Computed values

Q: What does DFT (PBE) give for Mn6Au8Zn15 (Fm-3m)?
A: The mean atomic volume is 16.3 A^3/atom.

Task: estimate the PBE+D3(BJ) result for AsBrPbSr (Pmm2).
Answer: mean atomic volume 42.1 A^3/atom

Q: What does DFT (PBE) give for half-Heusler AuLuSn (P = 1 GPa)?
A: The mean atomic volume is 24.3 A^3/atom.
Experiment gives AuLuSn (F-43m) at ambient pressure a volume of 23.58 Å³/atom (diffraction).

Q: What does PET-OMAD-S (machine-learned potential) give for BaSe₂Ta (P-6m2)?
A: The mean atomic volume is 26.2 A^3/atom.

Task: estimate the DFT (PBEsol) result for B2SbAs (P-4m2).
Answer: mean atomic volume 15.7 A^3/atom

Task: estimate the DFT (r2SCAN) result for ordered PbSi₀.₅Ge₁.₅ (Cm).
Answer: mean atomic volume 27.8 A^3/atom

Q: What does PET-OMat-S (machine-learned potential) give for BaHfInSi₂ (Cmmm)?
A: The mean atomic volume is 24.6 A^3/atom.

Q: What does PET-OMAD-S (machine-learned potential) give for GeSi5 (P3m1) (at 3 GPa)?
A: The mean atomic volume is 19.7 A^3/atom.

Q: What does PET-OMat-S (machine-learned potential) give for LaSb2AlO6 (R3) (at 7.5 GPa)?
A: The mean atomic volume is 13.3 A^3/atom.

Task: estimate the PET-OMAD-S+D3(BJ) (machine-learned potential) result for Zn3SeTe2 (P3m1).
Answer: mean atomic volume 25.2 A^3/atom

Task: estimate the DFT (LDA) result for C₂GeIn₄ (R3m).
Answer: mean atomic volume 19.6 A^3/atom

Task: estimate the DFT (PBEsol) result for BaLaNi₂S₆ (Fm-3m).
Answer: mean atomic volume 18.5 A^3/atom

Q: What does DFT (PBEsol) give for ClIn (Cmcm) (uniaxial strain ∥ [010]: +1.2%)?
A: The mean atomic volume is 27.7 A^3/atom.
Measurements on unstrained ClIn (P213) find a volume of 29.56 Å³/atom (diffraction).

Task: estimate the PET-OMat-S (machine-learned potential) result for β-NOTa.
Answer: mean atomic volume 10.9 A^3/atom
Experiment gives it a volume of 10.76 Å³/atom (diffraction).

Task: estimate the PET-OMat-S (machine-learned potential) result for Sr2TiRuO6 (P4/mmm) (-2.4% biaxial strain in the (100) plane).
Answer: mean atomic volume 12.0 A^3/atom

Q: What does PBE+D3(BJ) give for ordered WReSe₃.₅Te₀.₅ (P3m1)?
A: The mean atomic volume is 20.2 A^3/atom.

Task: estimate the DFT (PBEsol) result for ordered Ge₀.₃₇₅Si₀.₆₂₅ (Cm) (uniaxial strain ∥ [100]: +3%).
Answer: mean atomic volume 21.3 A^3/atom

Q: What does SevenNet-0 (machine-learned potential) give for AsBrCu₂ (P3m1)?
A: The mean atomic volume is 20.6 A^3/atom.

Task: estimate the MACE-MPA-0 (machine-learned potential) result for BLiZn₃ (P6/mmm) (P = 6 GPa).
Answer: mean atomic volume 13.1 A^3/atom

Task: estimate the SevenNet-l3i5 (machine-learned potential) result for Sr2RuO2S2 (Imm2) (+2% biaxial strain in the (001) plane).
Answer: mean atomic volume 19.0 A^3/atom

Q: What does rev-vdW-DF2 give for B6N5P (R32) (at 4 GPa)?
A: The mean atomic volume is 9.4 A^3/atom.

Q: What does vdW-DF-cx give for ordered TlIn₀.₅Ga₀.₅Se₂ (I-42m)?
A: The mean atomic volume is 26.3 A^3/atom.

Q: What does MACE-MPA-0 (machine-learned potential) give for ordered Cd₀.₂Zn₀.₈O (Cm)?
A: The mean atomic volume is 13.2 A^3/atom.

Q: What does DFT (PBE) give for 4H-SrMnO3 (P63/mmc) (-3% biaxial strain in the (0001) plane) (remark: not the ground state)?
A: The mean atomic volume is 11.5 A^3/atom.
Experimentally, unstrained SrMnO3 (P63/mmc) has a volume of 11.64 Å³/atom (diffraction).

Task: estimate the MACE-MPA-0+D3(BJ) (machine-learned potential) result for chalcostibite CuSbS2 (Pnma) (+1.6% biaxial strain in the (001) plane).
Answer: mean atomic volume 20.5 A^3/atom
Experiment gives unstrained CuSbS2 (Pnma) a volume of 20.70 Å³/atom (diffraction).

Q: What does PET-MAD-S 1.6+D3(BJ) (machine-learned potential) give for ordered Ge₀.₅Si₀.₅O₂ (I4₁md)?
A: The mean atomic volume is 8.5 A^3/atom.

Q: What does DFT (PBE) give for Al₃Cu₂ (P-3m1) (+0.8% biaxial strain parallel to (0001))?
A: The mean atomic volume is 15.2 A^3/atom.

Q: What does DFT (PBE) give for Cd4SeTe3 (R-3m)?
A: The mean atomic volume is 27.5 A^3/atom.

Task: estimate the SevenNet-l3i5 (machine-learned potential) result for AlCu (P-6m2) (+1.6% biaxial strain in the (0001) plane).
Answer: mean atomic volume 13.7 A^3/atom
When unstrained AlCu (C2/m) is measured, the volume is 14.03 Å³/atom (diffraction).

Q: What does DFT (PBEsol) give for Pb₂S₂SeZn (I-4m2)?
A: The mean atomic volume is 29.0 A^3/atom.

Task: estimate the DFT (LDA) result for AsB₂Ga₂N₃ (Pmm2) (P = 1 GPa).
Answer: mean atomic volume 13.2 A^3/atom

Task: estimate the rev-vdW-DF2 result for Br₂Pb (Cmce) (remark: doubtful: a label or description may not fit the structure that was computed).
Answer: mean atomic volume 36.2 A^3/atom
Experimentally, Br2Pb (Pnma) has a volume of 30.34 Å³/atom (diffraction).